First-principles data

formula & symmetry & experimental value & method & static relative permittivity \\
\hline
Si2ON2 & Cmc21 & static permittivity 6.17 (dielectric measurement at 1 MHz) & DFT (PBEsol) & 6.3 \\
Ba3Lu2O6 & I4/mmm & - & r2SCANh & 22.7 \\
double perovskite Ba₂YSbO₆ & - & static permittivity 25 (cubic) & hybrid DFT (HSE06) & 23.6 \\
Ag2 Ge1 Mg1 O4 & Pc, #7 & - & DFT (r2SCAN) & 8.9 \\
NiAlTeO6 & Pc & - & r2SCAN+U, with HSE06's ε∞ & 11.0 \\
chalcopyrite LiInSe₂ & - & LiInSe2 (orthorhombic, Pna21): static permittivity 8.5 & r2SCAN+rVV10 & 8.2 \\
potassium sodium erbium iodide KNa₂ErI₆ & C2, #5 & - & r2SCAN+rVV10 & 6.1 \\
barium magnesium titanium nitride BaMg₃TiN₄ & Cm, #8 & - & r2SCANh & 15.6 \\
Ba2VO4 & P21/c & - & r2SCAN+U, with HSE06's ε∞ & 17.8 \\
orthorhombic BeSiN2 & Pna21 & - & DFT (r2SCAN) & 8.4 \\
lead vanadium oxide PbVO₃ & P4mm, #99 & - & r2SCAN, with HSE06's ε∞ & 15.8 \\
zinc zirconium oxide Zn₂Zr₃O₈ & P6₃mc, #186 & - & r2SCANh & 19.4 \\
Bi2 O9 Si3 & P6₃/m, #176 & - & hybrid DFT (HSE06) & 8.9 \\
BaGa2O4 & P63 & - & hybrid DFT (HSE06) & 11.2 \\
silver nickel manganese oxide Ag₂NiMnO₄ & P2/c, #13 & - & r2SCAN+U, with HSE06's ε∞ & 11.0 \\
F4 N1 O3 Rb1 Te1 & P1̄, #2 & - & hybrid DFT (HSE06) & 5.7 \\
alpha-AgGaO₂ & R3̄m, #166 & - & r2SCANh & 10.2 \\
Ba1 Cu2 O10 Pt1 Sr2 Y2 & Cm, #8 & - & r2SCAN+U, with HSE06's ε∞ & 16.8 \\
AgCdAlTe3 & Cc & - & r2SCANh & 9.7 \\
ordered Mg₀.₅Cd₀.₅Se & P4̄m2, #115 & - & HSEsol & 7.8 \\
Na3 O6 Sb1 Sr2 & C2/m, #12 & - & PBE0 & 10.1 \\
bismuth manganese vanadium oxide BiMnVO₅ & P1̄, #2 & - & r2SCAN+U, with HSE06's ε∞ & 16.2 \\
sodium indium oxide Na₃InO₃ & P1̄, #2 & - & DFT (r2SCAN) & 7.7 \\
ordered In₀.₁₂₅Al₀.₈₇₅N & Cm, #8 & - & DFT (r2SCAN) & 8.6 \\
copper cadmium gallium telluride CuCd₂GaTe₄ & I4̄, #82 & - & HSEsol & 10.8 \\
ordered In₁.₅Ga₀.₅O₃ & R3̄, #148 & - & DFT (r2SCAN) & 11.4 \\
HfSi2O6 & C2/c & - & hybrid DFT (HSE06) & 6.9 \\
Na3Co2AlO6 & C2/m & - & r2SCAN+U & 7.8 \\
rutile-type ZrO2 & P42/mnm & ZrO2 (phase not stated): static permittivity 25 & DFT (r2SCAN) & 34.3 \\
CaMgO2 & R-3m & - & DFT (r2SCAN) & 12.8 \\
calcium lutetium oxide CaLu₂O₄ & Pnma, #62 & - & DFT (r2SCAN) & 27.2 \\
As4 Be1 Si2 Zn1 & I4̄, #82 & - & r2SCANh & 11.0 \\